Calculated properties

PET-OMat-S+D3(BJ) (machine-learned potential) run on HfTiO4 [I41md], +1.2% uniaxial strain along [001] finished: energy relative to the unstrained structure = 1.945 meV/atom, axial stress under uniaxial loading (tensile positive) = 4.465 GPa
SCAN+rVV10 run on ordered Zn0.25Cd0.75Se [No. 215] (remark: doubtful: it includes the strain energy of another functional's geometry) finished: ΔE_mix vs. F-43m ZnSe and F-43m CdSe = 9.727 meV/atom
SevenNet-0 (machine-learned potential) run on Nb3Hg [No. 223] (remark: without LO-TO splitting) finished: ω_max(Γ) = 171 1/cm
DFT-r2SCAN run on LiZrRuSb [F-43m] finished: ΔE_f = -0.7 eV/atom
DFT-PBEsol run on Cs2Bi2O5 [P1] (remark: doubtful) finished: cell parameter along the b axis = 6.588 angstrom, c = 6.870 angstrom, average nearest-neighbor distance = 2.271 angstrom, average nearest-neighbor distance around Cs (CN = 6) = 3.178 angstrom
rev-vdW-DF2 run on ordered Ba0.5Sr0.5ZnSn [No. 164] finished: ΔE_f = -0.6 eV/atom
DFT-r2SCAN run on CuPS3 [No. 136], at 2 GPa finished: volume per atom = 20 A^3/atom
PET-OMAD-S (machine-learned potential) run on BaPtZn3 [No. 107] (remark: without LO-TO splitting) finished: ω_max(Γ) = 164 1/cm
DFT-HSE06 run on GaSbNP [P3m1] finished: G_Hill = 28.30 GPa, E_VRH = 74.31 GPa, elastic constant C11 = 130.5 GPa, elastic constant C12 = 68.10 GPa, elastic constant C13 = 26.86 GPa, elastic constant C33 = 105.8 GPa
DFT-r2SCAN run on Ru3PtNi2 [No. 156] finished: S-wave velocity of the polycrystalline material = 3.003 km s⁻¹, Debye temperature from elastic constants = 424.3 K
LAK run on SrPdRhGe2 [I-4m2] finished: density of states within about 0.2 eV of the Fermi energy = 0.639 states/eV per atom
LDA (VWN) run on Pb2CdTeO6 [No. 225] finished: calculated E_g (direct) = 1.670 eV
DFT-r2SCAN run on ringwoodite (Mg2SiO4), +1.5% uniaxial strain along [111] finished: volume per atom = 9 A^3/atom [experimental value: unstrained Mg2SiO4 (Fd-3m): volume 9.36 Å³/atom (diffraction)]
HSE06+BSE run on Li7TaO6 [No. 146], -2.25% biaxial strain in the (11-20) plane finished: ground-state direct-exciton binding energy = 1.853 eV, lowest optically allowed excitonic transition energy = 4.772 eV, BSE refractive index at 589 nm = 1.955
MACE-MPA-0 (machine-learned potential) run on CrPbS2 [R-3m] (remark: without LO-TO splitting) finished: ω_max(Γ) = 299 1/cm
DFT-PBEsol run on Ca4La4IrRu [No. 139] finished: lowest optical phonon frequency at Γ (imaginary shown as negative) = -33.87 1/cm
RPA@r2SCAN run on L10 TiAl finished: ΔE_f = -0.4 eV/atom [experimental value: formation enthalpy -72.7 kJ/mol]
rVV10 run on Ta2TiGeSi5 [No. 5] finished: density of states within about 0.2 eV of the Fermi energy = 0.249 states/eV per atom
DFT-HSE06 run on Ti3MoIr2 [No. 65] finished: bulk modulus B = 238 GPa
DFT-PBEsol run on AlVO4 [No. 216] finished: bulk modulus B = 97 GPa
DFT-HSE06 run on GaAl2BP4 [No. 160], +2.4% biaxial strain in the (0001) plane, other dimensions held finished: calculated energy band gap = 1.6 eV
MACE-MPA-0 (machine-learned potential) run on Na2YScSe4 [No. 10] finished: bulk modulus B = 39 GPa
EAM (force field) run on AgPtCuAl [No. 47] (remark: doubtful: it relaxed to a cell whose proportions differ from the given one's by over 8%) finished: volume per atom = 15 A^3/atom
r2SCAN+rVV10+SOC run on Hg3PbSe4 [No. 215] finished: volume per atom = 31 A^3/atom
DFT-HSE06 run on Ti4InGeN2 [No. 187] (remark: doubtful: it includes the strain energy of another functional's geometry) finished: ΔE_f = -1.2 eV/atom
DFT-PBEsol run on Zr6CN5 [No. 164] finished: elastic constant C33 = 438.0 GPa, elastic constant C44 = 198.5 GPa, polycrystalline Poisson's ratio ν (Hill average) = 0.241, polycrystalline longitudinal elastic wave velocity v_l = 8.142 km s⁻¹, S-wave velocity of the polycrystalline material = 4.757 km s⁻¹, Debye temperature from elastic constants = 686.9 K
DFT-HSE06 run on PtCd2 [No. 63], on the lattice of PtAg2 finished: density of states within about 0.2 eV of the Fermi energy = 0.257 states/eV per atom
DFT-r2SCAN run on CuInS2 [No. 160] finished: ρ = 4.741 g/cm3, average nearest-neighbor distance = 2.354 angstrom, unit-cell edge length a = 3.918 angstrom, c = 19.16 angstrom, minimum pair distance r_min around Cu sites = 2.300 angstrom [experimental value: CuInS2 (roquesite, I-42d): density 4.74 g/cm³ (X-ray density)]
DFT-HSE06 run on Hf2NbN2 [No. 166] finished: volume per atom = 13 A^3/atom
DFT-PBEsol run on RhCu [P4/nmm] finished: elastic constant C13 = 181.3 GPa, elastic constant C33 = 244.9 GPa, elastic constant C44 = 130.0 GPa, polycrystalline Poisson's ratio ν (Hill average) = 0.311, polycrystalline longitudinal elastic wave velocity v_l = 5.551 km s⁻¹, S-wave velocity of the polycrystalline material = 2.909 km s⁻¹
DFT-r2SCAN run on ScInS2 [No. 166], -0.5% biaxial strain in the (0001) plane finished: calculated E_g (direct) = 1.593 eV
LAK run on Ba2BeN2 [No. 139] finished: calculated energy band gap = 1.2 eV